Simulation summary

PET-OMat-S (machine-learned potential) gives Mn3CdTe4 in P-3m1 (at a pressure of 1.5 GPa) a volume of 23.9 Å³/atom. PET-OMat-S (machine-learned potential) gives berthierite (FeSb2S4) (ε_[100] = -2.4%, uniaxial) a volume of 20.2 Å³/atom. When unstrained FeSb2S4 (Pnma) is measured, the volume is 21.65 Å³/atom (diffraction). rev-vdW-DF2 predicts that GaAlSc2O6 in R-3 (at a pressure of 15 GPa) has a volume of 9.5 Å³/atom. PBE+rVV10L gives W2MoS9 in Cmmm a density of states within about 0.4 eV of the Fermi level of 0.584 states/eV per atom.